ordered In0.5Ga0.5N (Pmc21) / r²SCAN / elastic constant (C44) 72.0 GPa / elastic constant (C55) 67.9 GPa / elastic constant (C66) 71.2 GPa
MgO (P63mc) / r²SCAN / elastic constant (C11) 201 GPa / elastic constant (C12) 106 GPa / elastic constant (C13) 78.5 GPa / elastic constant (C33) 204 GPa / elastic constant (C44) 50.6 GPa
ZnTiO3 (R-3c) / r²SCAN / elastic constant (C11) 408 GPa / elastic constant (C12) 193 GPa / elastic constant (C13) 135 GPa / elastic constant (C33) 290 GPa / elastic constant (C44) 101 GPa / elastic constant (C14) -19.1 GPa
AgCu3In4Te8 (P1) / r²SCAN+rVV10 / elastic constant (C11) 65.9 GPa / elastic constant (C12) 42.1 GPa / elastic constant (C13) 42.5 GPa / elastic constant (C22) 75.1 GPa / elastic constant (C23) 32.7 GPa / elastic constant (C33) 75.6 GPa
Bi3Te4O10Cl5 (C2/m) / r²SCAN+rVV10 / elastic constant (C44) 15.4 GPa / elastic constant (C55) 11.4 GPa / elastic constant (C66) 26.6 GPa / elastic constant (C15) -1.6 GPa / elastic constant (C25) -2.8 GPa / elastic constant (C35) -7.4 GPa
C9H14O5 (P21) / r²SCAN+rVV10 / elastic constant (C44) 5.7 GPa / elastic constant (C55) 6.0 GPa / elastic constant (C66) 3.3 GPa / elastic constant (C15) -0.9 GPa / elastic constant (C25) -0.2 GPa / elastic constant (C35) -1.6 GPa
Sc6CrBi2 (P-62m) / r²SCAN / elastic constant (C11) 124 GPa / elastic constant (C12) 40.0 GPa / elastic constant (C13) 38.3 GPa / elastic constant (C33) 101 GPa / elastic constant (C44) 49.3 GPa
BaMg2Zn (Cmcm) / r²SCAN / elastic constant (C11) 44.1 GPa / elastic constant (C12) 24.8 GPa / elastic constant (C13) 19.1 GPa / elastic constant (C22) 34.7 GPa / elastic constant (C23) 10.2 GPa / elastic constant (C33) 56.5 GPa
CuAuF5 (C2/c) / r²SCAN+rVV10 (remark: elastically unstable) / elastic constant (C44) 16.6 GPa / elastic constant (C55) 26.1 GPa / elastic constant (C66) -0.9 GPa / elastic constant (C15) 3.8 GPa / elastic constant (C25) 9.0 GPa / elastic constant (C35) -5.5 GPa
Cu2PdO4 (P-1) / r²SCAN / elastic constant (C24) 7.3 GPa / elastic constant (C25) 5.5 GPa / elastic constant (C26) -31.7 GPa / elastic constant (C34) -1.7 GPa / elastic constant (C35) 26.2 GPa / elastic constant (C36) 3.8 GPa
Mg6AuGa5 (Cmmm) / r²SCAN / elastic constant (C44) 32.6 GPa / elastic constant (C55) 32.4 GPa / elastic constant (C66) 5.0 GPa
C18H20Cu2I2N2O4S2 (P-1) / r²SCAN+rVV10 / elastic constant (C11) 23.3 GPa / elastic constant (C12) 8.4 GPa / elastic constant (C13) 11.4 GPa / elastic constant (C22) 53.1 GPa / elastic constant (C23) 19.4 GPa / elastic constant (C33) 32.4 GPa
ordered MnCoGe0.5Si0.5 (Pmc21) / r²SCAN / elastic constant (C11) 266 GPa / elastic constant (C12) 153 GPa / elastic constant (C13) 99.4 GPa / elastic constant (C22) 297 GPa / elastic constant (C23) 124 GPa / elastic constant (C33) 204 GPa
BaPd5 (P6/mmm) / r²SCAN / elastic constant (C11) 146 GPa / elastic constant (C12) 81.3 GPa / elastic constant (C13) 91.3 GPa / elastic constant (C33) 202 GPa / elastic constant (C44) 52.7 GPa
galena (PbS) (Fm-3m) / r²SCAN+rVV10 / elastic constant (C11) 149 GPa / elastic constant (C12) 16.7 GPa / elastic constant (C44) 20.0 GPa [experiment: C11 124 GPa (galena, 298 K), C12 29.8 GPa (300 K), C44 23 GPa (300 K)]
Sr4Mg3Zn2 (C2/m) / r²SCAN / elastic constant (C44) 16.2 GPa / elastic constant (C55) 10.1 GPa / elastic constant (C66) 20.8 GPa / elastic constant (C15) -1.4 GPa / elastic constant (C25) -1.5 GPa / elastic constant (C35) 4.0 GPa
VFe4Ni3 (Immm) / r²SCAN / elastic constant (C11) 211 GPa / elastic constant (C12) 193 GPa / elastic constant (C13) 148 GPa / elastic constant (C22) 270 GPa / elastic constant (C23) 114 GPa / elastic constant (C33) 263 GPa
Sc2MnGeSi (C2/m) / r²SCAN / elastic constant (C46) 0.9 GPa
Mn(H2SO4)2(HSO4)2 (P21/c) / r²SCAN+U+rVV10 / elastic constant (C11) 38.5 GPa / elastic constant (C12) 26.3 GPa / elastic constant (C13) 9.9 GPa / elastic constant (C22) 64.4 GPa / elastic constant (C23) 10.5 GPa / elastic constant (C33) 24.3 GPa
Sm-type Tb / r²SCAN / elastic constant (C11) 78.3 GPa / elastic constant (C12) 24.2 GPa / elastic constant (C13) 16.3 GPa / elastic constant (C33) 84.0 GPa / elastic constant (C44) 23.6 GPa / elastic constant (C14) 4.6 GPa
C12H14Cl2N2OS (P-1) / r²SCAN+rVV10 / elastic constant (C45) 1.7 GPa / elastic constant (C46) 4.1 GPa / elastic constant (C56) 1.4 GPa
LiP7 (I41/acd) / r²SCAN / elastic constant (C11) 37.8 GPa / elastic constant (C12) 10.0 GPa / elastic constant (C13) 12.0 GPa / elastic constant (C33) 58.5 GPa / elastic constant (C44) 18.1 GPa / elastic constant (C66) 6.6 GPa
Sr2LaAl2Sb4 (C2/m) / r²SCAN+rVV10 / elastic constant (C46) -7.4 GPa
BaSiB2Se6 (P1) / r²SCAN / elastic constant (C24) 3.3 GPa / elastic constant (C25) 1.8 GPa / elastic constant (C26) 3.1 GPa / elastic constant (C34) 4.3 GPa / elastic constant (C35) -5.5 GPa / elastic constant (C36) 2.2 GPa